Calculated properties

formula; symmetry; case; functional; volume [Å³ per atom]; experiment
La3U2O10; C2/m; -; hybrid DFT (HSE06); 14.0; -
Hf15Sn; P-6m2; treated as non-magnetic; DFT (r2SCAN); 22.2; -
HgCd7Zn8Se8S8; P1; -; DFT (r2SCAN); 24.0; -
hexagonal Mn5Si3; -; -; r2SCAN+rVV10; 12.5; volume 12.44 Å³/atom (diffraction)
Zn4Al; R-3m; -; DFT (r2SCAN); 14.7; -
Ca2NF; I41/amd; -; hybrid DFT (HSE06); 15.5; -
Ni5GeP; P4/mmm; -; DFT (r2SCAN); 11.3; -
SrTbF5; P2_1/c; -; DFT (r2SCAN); 13.6; -
Fe7Ga3; C2/m; -; DFT (r2SCAN); 12.3; -
RbMnGaF6; Pnma; -; DFT (r2SCAN); 14.6; -
SiO2 (silica); Pm-3m; -; DFT (r2SCAN); 23.5; SiO2 (P3221): volume 12.56 Å³/atom (diffraction)
ZrTa2N; P4/nmm; -; DFT (PBEsol); 15.1; -
Ca3MgTe4; Cmmm; -; r2SCAN+rVV10; 30.6; -
Mg3Pd4Sb; R-3m; -; DFT (r2SCAN); 16.4; -
MgHg2Se3; Imm2; -; r2SCAN+rVV10; 27.9; -
CdSnGeAsP; P1; -; r2SCAN+rVV10; 25.7; -